DFT results

Cs2RbRuF6 (space group I4/m, #87)
functional: PBEsol
cell length a: 6.505 angstrom
lattice parameter c: 9.263 angstrom
volumetric mass density: 4.798 g/cm3
average nearest-neighbor distance ⟨dNN⟩: 2.282 angstrom

Sr3AsClBr2 (space group P4/mmm)
functional: r2SCAN
cell length a: 6.170 angstrom
lattice parameter c: 6.276 angstrom
volumetric mass density: 3.705 g/cm3
average nearest-neighbor distance ⟨dNN⟩: 3.085 angstrom

Cu2SiSe3 (space group Cc), -2.4% biaxial strain in the (010) plane
functional: r2SCAN
cell length a: 6.517 angstrom
length of lattice vector b: 11.95 angstrom
lattice parameter c: 6.520 angstrom
volumetric mass density: 5.405 g/cm3
average nearest-neighbor distance ⟨dNN⟩: 2.305 angstrom
smallest first-neighbour distance of copper: 2.363 angstrom
experimental value: Cu2SiSe3 (Cc): a = 6.669, b = 11.797, c = 6.633 Å (single crystal, single-crystal X-ray diffraction, on the paper's own axes); unstrained Cu2SiSe3 (β, monoclinic, Cc): density = 5.15 g/cm³

Fe6GaAl5 (space group Cmmm), spins ferromagnetic
functional: PBEsol
cell length a: 4.024 angstrom
length of lattice vector b: 12.07 angstrom
lattice parameter c: 5.699 angstrom
volumetric mass density: 6.474 g/cm3
average nearest-neighbor distance ⟨dNN⟩: 2.454 angstrom

C4H6As10 (space group P21/c, #14), at 0.5 GPa
functional: r²SCAN+D3(BJ)
cell length a: 3.976 angstrom
length of lattice vector b: 15.40 angstrom
lattice parameter c: 10.90 angstrom
volumetric mass density: 4.001 g/cm3
average nearest-neighbor distance ⟨dNN⟩: 1.688 angstrom
smallest first-neighbour distance of arsenic: 1.509 angstrom

Ta2O5 (space group Cmmm, #65)
functional: r2SCAN
cell length a: 3.845 angstrom
length of lattice vector b: 13.06 angstrom
lattice parameter c: 3.865 angstrom
volumetric mass density: 7.564 g/cm3
average nearest-neighbor distance ⟨dNN⟩: 1.936 angstrom
experimental value: Ta2O5 (phase not stated): density = 8.2 g/cm³ (printed as specific gravity)

SnSbSe2 (space group P21/m, #11)
functional: r2SCAN
cell length a: 5.058 angstrom
length of lattice vector b: 4.117 angstrom
lattice parameter c: 11.22 angstrom
volumetric mass density: 5.670 g/cm3
average nearest-neighbor distance ⟨dNN⟩: 2.653 angstrom
β angle of the conventional unit cell: 92.44 deg

ZnSnSCl2 (space group Cmcm, #63), -1.6% uniaxial strain along [001]
functional: r²SCAN+rVV10
cell length a: 3.834 angstrom
length of lattice vector b: 12.92 angstrom
lattice parameter c: 8.973 angstrom
volumetric mass density: 4.289 g/cm3
average nearest-neighbor distance ⟨dNN⟩: 2.511 angstrom
smallest first-neighbour distance of tin: 2.639 angstrom